First-principles data

Compound & Space group & System & Theory & Remark & Result & measured \\
\hline
ZnHgO$_{2}$ & C2/c, #15 & - & HSE06 hybrid DFT & - & highest Γ-point phonon frequency of the simulation cell 643.2 1/cm & - \\
Ga$_{3}$BAsSb$_{2}$P & Pm, #6 & - & DFT-LDA & without LO-TO splitting & highest Γ-point phonon frequency 648 1/cm & - \\
Hf$_{2}$TiRu$_{3}$Fe$_{3}$Sn$_{3}$ & Imm2, #44 & - & SevenNet-0 (machine-learned potential) & - & compression modulus 152 GPa & - \\
AgCu$_{4}$Sn & F$\bar{4}$3m, #216 & - & MACE-MPA-0 (machine-learned potential) & - & G$_{VRH}$ 31.46 GPa; Hill Young's modulus E$_{H}$ 84.51 GPa; elastic constant C$_{11}$ 122.0 GPa; elastic constant C$_{12}$ 73.85 GPa; elastic constant C$_{44}$ 37.65 GPa; Poisson's ratio (Voigt–Reuss–Hill average) 0.343 & - \\
SnGe$_{5}$S$_{2}$Te$_{4}$ & Cm, #8 & - & PET-OMAD-S (machine-learned potential) & - & E$_{form}$ -0.17 eV/atom & - \\
fluorite-type cobalt disilicide & Fm$\bar{3}$m, #225 & -2% uniaxial strain along [111] & GGA-PBEsol & - & volume 12.4 Å³/atom & unstrained CoSi2 (Fm-3m): volume = 12.87 Å³/atom (diffraction) \\
WPt5 & R32 & - & r2SCAN meta-GGA & - & volume 15.2 Å³/atom & - \\
CaNiZnSi2 & I-4m2 & - & GGA-PBEsol & - & volume 15.8 Å³/atom & - \\
Mg$_{2}$ScNbO$_{6}$ & R3, #146 & - & SevenNet-0 (machine-learned potential) & - & compression modulus 155 GPa & - \\
Nb$_{2}$VAu$_{2}$ & Fmmm, #69 & - & optB88-vdW & - & density of states N(E) averaged over approximately E$_{F}$ ± 0.4 eV 0.738 states/eV per atom & - \\
Th$_{2}$NAsO & P3m1, #156 & +1.5% biaxial strain in the (0001) plane & r2SCAN meta-GGA & - & volume 20.3 Å³/atom & - \\
RuTeSe & Pmn2$_{1}$, #31 & - & TASK & - & calculated electronic band gap 0.76 eV & - \\